Within PBE, VMoCo2 (Fm-3m, #225) is found to have a cell volume per atom of 13 Å³ per atom. Within r2SCAN, Cu(NO3)2 (copper(II) nitrate) (P21/c, #14) is found to have a cell volume per atom of 15 Å³ per atom. When Cu(NO3)2 (Pmn21) is measured, the volume is 12.92 Å³/atom (diffraction). Mg2GaTaO6 (R3, #146) was studied in HSE06, where its cell volume per atom equals 10 Å³ per atom. Ba5Tl2Bi (I4/mcm, #140) was studied in r2SCAN+rVV10, where its cell volume per atom equals 43 Å³ per atom. Within r2SCAN+rVV10, La2Os2I (P63/mmc, #194) is found to have a cell volume per atom of 29 Å³ per atom. Within HSE06, Ac2SnSe3 (P-4m2) is found to have a cell volume per atom of 29 Å³ per atom. Sr2CoGaO5 (Pbam, #55) was studied in r2SCAN+U, where its cell volume per atom equals 13 Å³ per atom. SrFe2OSe2 (Pmmn, #59) was studied in r2SCAN, where its cell volume per atom equals 21 Å³ per atom. Within r2SCAN, KCdP (P4/nmm, #129) is found to have a cell volume per atom of 26 Å³ per atom. Within r2SCAN, Cs2InSbI6 (C2/m) is found to have a cell volume per atom of 48 Å³ per atom. Within r2SCAN+rVV10, TlSnSbSe3 (P63, #173) is found to have a cell volume per atom of 31 Å³ per atom. aluminum phosphate-5 (P6cc, #184) was studied in r2SCAN+rVV10, where its cell volume per atom equals 20 Å³ per atom. As measured, AlPO4 (P3221) has a volume of 12.88 Å³/atom (298 K, diffraction).